| Crystal | Symmetry | Theory | Computed band gap [eV] | experimental value |
|---|---|---|---|---|
| rhombohedral ScAuO2 | R-3m, rhombohedral | G0W0 with spin-orbit coupling | 3.17 | - |
| rhombohedral LiAsTe2 | R-3m, rhombohedral | r2SCAN+rVV10 | 0.99 | - |
| RbCuBr2 | P42/m | DD-r2SCANH with spin-orbit coupling | 5.32 | - |
| GaSn2TaO6 | R3 | DFT-HSE06 | 3.48 | - |
| Zr2Nb2MoAl | Ama2 | DFT-PBEsol | 0.00 | - |
| Cs2CeBr6 | P-3m1 | r2SCAN+rVV10 | 1.38 | - |
| beta-Mg3As2 | - | DFT-HSE06 | 1.52 | Mg3As2 (cubic, Ia-3): band gap = 2.6 eV |
| A15 HgTi3 | - | DFT-r2SCAN | 0.00 | - |
| orthorhombic ThCuKTeS2 | Cmcm, orthorhombic | DD-r2SCANH with spin-orbit coupling | 2.64 | - |
| tetragonal FeTlF4 | P4/mmm, tetragonal | DFT-r2SCAN | 2.45 | - |
| orthorhombic TiTl2O3 | Pnma, orthorhombic | DFT-HSE06 | 2.86 | - |
| MgSc2Te4 | Fd-3m | DFT-HSE06 | 1.16 | - |
| monoclinic LiPH2S2 | C2/m, monoclinic | r2SCAN+D4 | 2.92 | - |
| monoclinic Sr3Ge2N2 | P2_1/m, monoclinic | DFT-r2SCAN | 0.00 | - |
| CdZn(CO3)2 | P-3 | DFT-r2SCAN | 3.77 | - |
| orthorhombic PbSe | Cmcm, orthorhombic | DFT-r2SCAN | 1.23 | PbSe (halite, Fm-3m): band gap = 0.26 eV (298 K) |
| BaPb2Cl3F3 | P-62m | DFT-HSE06 | 4.25 | - |
| cubic PoO2 | Fm-3m, cubic | DFT-HSE06 | 2.60 | - |
| Cd3Sc2Ge3O12 | Ia-3d | DFT-HSE06 | 4.18 | - |
| monoclinic BeZn2Te3 | Cc, monoclinic | DFT-HSE06 | 2.82 | - |
| orthorhombic InNO2Cl2 | Imm2, orthorhombic | rev-vdW-DF2 | 2.95 | - |
| monoclinic SrS2C2N2 | C2/m, monoclinic | DD-r2SCANH with spin-orbit coupling | 5.81 | - |
| tetragonal Ir5TiMg2B2 | P4/mbm, tetragonal | DFT-r2SCAN | 0.00 | - |
| KC2N2I | C2/m | DFT-HSE06 | 5.71 | - |
| orthorhombic Bi2PbRa2 | Immm, orthorhombic | r2SCAN+rVV10 | 0.00 | - |
| cubic SnHfBa2O6 | Fm-3m, cubic | DFT-r2SCAN | 4.85 | - |
| hexagonal Be3MoB2 | P6/mmm, hexagonal | DFT-r2SCAN | 0.00 | - |
| Li9NS3 | Pm-3m | DFT-HSE06 | 3.49 | - |
| hexagonal Ni3Cs2As3 | P-6m2, hexagonal | r2SCAN+rVV10 | 0.00 | - |
| trigonal Tl3BrCl2 | P-3m1, trigonal | DFT-r2SCAN | 2.42 | - |
| tetragonal BeTi2 | I4/mcm, tetragonal | DFT-r2SCAN | 0.00 | - |
| AuCu3-type Ga3Lu | - | r2SCANh | 0.00 | band gap = 0 eV (a metal, no gap) |